{"compound": "SbVC2", "space_group": "R3m", "system": "sheet, 1 layer", "method": "HSE06", "remark": "doubtful: the step to a band edge, which was taken from another method's bands, may not hold here", "theoretical lowest direct band-gap energy E_dir [eV]": 1.978}
{"compound": "Fe4Co (0001) surface", "space_group": "R-3m, #166", "system": "t_film = 12.3 Å", "method": "PBE", "magnetization M [μB/atom]": 2.4}
{"compound": "A15 Ti3Hg", "system": "neutral Hg antisite on the Ti site (HgTi), 32-atom host supercell, Ti-rich regime", "method": "PBE", "defect formation enthalpy ΔHf [eV]": 1.6}
{"compound": "monoclinic Ba2BiTaO6 (010) surface", "system": "t_film = 6.0 Å", "method": "PBEsol", "average nearest-neighbor distance ⟨dNN⟩ [Å]": 2.100, "z_max − z_min of the slab's atomic positions [Å]": 4.878, "minimum atomic pair distance r_min [Å]": 1.834}
{"compound": "SnGe2SeTe2", "space_group": "P3m1, #156", "method": "r²SCAN", "formation energy per atom [eV/atom]": -0.2}
{"compound": "diantimony tritelluride (Sb2Te3)", "space_group": "Immm, #71", "system": "(010) slab, t_film = 6.2 Å", "method": "PBEsol", "remark": "doubtful", "density of states within about 0.2 eV of the Fermi energy [states/eV per atom]": 0.476}
{"compound": "MnFe2Al", "space_group": "Immm", "system": "Cd substituting for Al, under +0.75% of biaxial strain in the (100) plane ({110} on the underlying cubic axes), 1 in 8", "method": "PBEsol", "lattice parameter along the a axis [Å]": 3.981, "unit-cell edge length b [Å]": 3.990, "lattice parameter c [Å]": 5.628, "average nearest-neighbor distance at the 8-coordinate dopant site [Å]": 2.517, "change in average atomic volume [%]": 0.932}
{"compound": "Cr3S4 (001) surface", "space_group": "C2/m, #12", "system": "t_film = 10.4 Å", "method": "PBEsol", "remark": "not the ground state", "vacuum work function [eV]": 5.0}
{"compound": "AgAl", "space_group": "I41/amd", "system": "(001) surface, 10.5 Å film", "method": "WC", "remark": "doubtful", "density of states within about 0.2 eV of the Fermi energy [states/eV per atom]": 0.400}
{"compound": "zinc tin nitride (ZnSnN2)", "space_group": "R3m, #160", "system": "(11-20) slab, t_film = 5.1 Å", "method": "PBE", "ionization potential (IP) [eV]": 5.2}
{"compound": "ZrGeSi (001) surface", "space_group": "C2/c, #15", "system": "t_film = 11.3 Å", "method": "PBE", "density of states within about 0.2 eV of the Fermi energy [states/eV per atom]": 0.480}
{"compound": "Mo2S3Se", "space_group": "P2_1/m, #11", "method": "HSE06@PBE", "theoretical electronic band gap [eV]": 1.2, "expt.": "Mo2S3Se (alloy, P63/mmc): optical gap 1.79 eV (1 layer, photoluminescence)"}
{"compound": "Ge2Ti2Te5", "space_group": "P-3m1, #164", "system": "Ge-site Al (AlGe), Al doping level: 25%", "method": "rev-vdW-DF2", "remark": "doubtful", "density of states within about 0.4 eV of the Fermi energy [states/eV per atom]": 0.702}
{"compound": "In2GaAlP4", "space_group": "R3m, #160", "system": "P-site Te (TeP) (next to 1 Ga and 3 In), Te doping level: 25%", "method": "PBE", "lattice parameter along the a axis [Å]": 4.088, "lattice parameter c [Å]": 43.29, "average nearest-neighbor distance at the 4-coordinate dopant site [Å]": 2.876, "change in average atomic volume [%]": 10.75}
{"compound": "ZnCd2S3", "space_group": "Cmc2_1, #36", "method": "PET-OMat-S (machine-learned potential)", "energy relative to the composition-weighted average of CdS and ZnS in their P63mc forms [meV/atom]": 4.727}
{"compound": "Ti2NbMoN4", "space_group": "P3m1", "method": "PBEsol", "remark": "doubtful", "density of states within about 0.4 eV of the Fermi energy [states/eV per atom]": 0.489}
{"compound": "rock salt silver monochloride (001) surface", "system": "t_film = 11.1 Å", "method": "LDA", "conduction band minimum below the vacuum level [eV]": 5.0, "expt.": "AgCl (Fm-3m): electron affinity 3 eV"}
{"compound": "orthorhombic zinc monoantimonide", "method": "PET-OMat-S (machine-learned potential)", "formation energy per atom [eV/atom]": 0.0, "expt.": "formation enthalpy -4.552 kcal/mol (298 K)"}
{"compound": "tetragonal strontium hafnium oxide (100) surface", "space_group": "I4/mcm, #140", "system": "t_film = 11.4 Å", "method": "PBE", "remark": "doubtful: it includes the strain energy of another functional's geometry", "surface energy per unit area [J/m2]": 1.2}
{"compound": "Ca2Mg2CdO5", "space_group": "Immm, #71", "method": "PBEsol", "volumetric mass density [g cm⁻³]": 4.513, "average nearest-neighbor distance ⟨dNN⟩ [Å]": 2.199, "lattice parameter along the a axis [Å]": 3.176, "unit-cell edge length b [Å]": 4.593, "lattice parameter c [Å]": 16.20, "average nearest-neighbor distance around Mg (CN = 6) [Å]": 2.196}
{"compound": "BeSiP2", "system": "(11-20)-oriented film, around 11 Å in thickness, indices relative to the ordered structure's axes, outermost P exchanged for As", "method": "HSE03", "conduction band minimum below the vacuum level [eV]": 4.9}
{"compound": "AlBP2", "space_group": "P-4m2", "method": "r²SCAN", "volumetric mass density [g cm⁻³]": 2.603, "average nearest-neighbor distance ⟨dNN⟩ [Å]": 2.122, "average nearest-neighbor distance around B (CN = 4) [Å]": 2.059, "average nearest-neighbor distance around Al (CN = 4) [Å]": 2.314}
{"compound": "Ag3Al4", "space_group": "R3m", "system": "(11-20) surface, 7.3 Å film", "method": "PBE", "density of states within about 0.2 eV of the Fermi energy [states/eV per atom]": 0.363}
{"compound": "PtCu2 (100) surface", "space_group": "C2/m, #12", "system": "t_film = 4.0 Å", "method": "PET-MAD-S 1.6 (machine-learned potential)", "surface energy per unit area [J/m2]": 2.1}